Q: What does DFT (PBE) give for HfIrSi (P2_13, No. 198)?
A: The energy of formation is -0.69 eV per atom.

Q: What does r²SCAN+rVV10 give for Cs2BeMn2S4 (P4_2/nnm, No. 134)?
A: The energy of formation is -1.31 eV per atom.

Q: What does r²SCAN+rVV10 give for Hg2O (P6_122, No. 178)?
A: The energy of formation is -0.28 eV per atom.

Q: What does r²SCAN+rVV10 give for K2CrBr4 (Cmce, No. 64)?
A: The energy of formation is -1.55 eV per atom.

Q: What does r²SCAN+U give for CoPt2O6 (P4_2/mnm, No. 136)?
A: The energy of formation is -0.82 eV per atom.

Task: estimate the r²SCAN+rVV10 result for RbSnICl2 (Pnma, No. 62).
Answer: energy of formation -1.45 eV per atom

Task: estimate the DFT (r2SCAN) result for CoAlO3 (R3c, No. 161).
Answer: energy of formation -2.31 eV per atom

Q: What does r²SCAN+rVV10 give for cotunnite (PbCl2)?
A: The energy of formation is -1.46 eV per atom.
When it is measured, the formation enthalpy is -359.5 kJ/mol, or -1.242 eV per atom (at 298 K).

Task: estimate the DFT (r2SCAN) result for LaCrC2 (Amm2, No. 38).
Answer: energy of formation -0.17 eV per atom

Task: estimate the DFT (r2SCAN) result for Sc2Ta6Be2C9 (R-3m, No. 166).
Answer: energy of formation -0.69 eV per atom

Task: estimate the r²SCAN+rVV10 result for RbAuCl3 (P2_1/c, No. 14).
Answer: energy of formation -1.26 eV per atom

Task: estimate the DFT (r2SCAN) result for Li2CoGe (F-43m, No. 216).
Answer: energy of formation -0.17 eV per atom

Task: estimate the DFT (r2SCAN) result for La2Ce3P4Te (R-3m, No. 166).
Answer: energy of formation -1.82 eV per atom

Task: estimate the r²SCAN+rVV10 result for Cr2O3Cl3 (Cc, No. 9).
Answer: energy of formation -1.65 eV per atom

Task: estimate the DFT (r2SCAN) result for NaBiMgIrO6 (R3, No. 146).
Answer: energy of formation -1.49 eV per atom

Q: What does r²SCAN+rVV10 give for Rb2In3Sb3Te (Cm, No. 8)?
A: The energy of formation is -0.48 eV per atom.

Task: estimate the DFT (r2SCAN) result for Pd6HgAl (P4/mmm, No. 123).
Answer: energy of formation -0.36 eV per atom

Task: estimate the r²SCAN+U result for RbAgMnO3 (P21/m).
Answer: energy of formation -1.44 eV per atom

Q: What does DFT (r2SCAN) give for Cs2Rh3Tl2Pb5 (P-62m, No. 189)?
A: The energy of formation is -0.18 eV per atom.

Task: estimate the hybrid DFT (HSE06) result for Al(CO3)(OH)·H2O (Pc, No. 7).
Answer: energy of formation -1.66 eV per atom

Task: estimate the DFT (r2SCAN) result for MnB2 (P6/mmm, No. 191) (non-spin-polarized).
Answer: energy of formation 0.02 eV per atom
As measured, MnB2 (hexagonal, P6/mmm) has a formation enthalpy of -94.1 kJ/mol (298.15 K).

Task: estimate the DFT (r2SCAN) result for Na3La2(BO3)3 (Amm2, No. 38).
Answer: energy of formation -2.87 eV per atom

Task: estimate the r²SCAN+rVV10 result for Rb5Sc3Mo2S10 (C2/m, No. 12).
Answer: energy of formation -1.60 eV per atom

Q: What does DFT (r2SCAN) give for Sc2Ni3BeSi4 (Ibam) (no spin)?
A: The energy of formation is -0.67 eV per atom.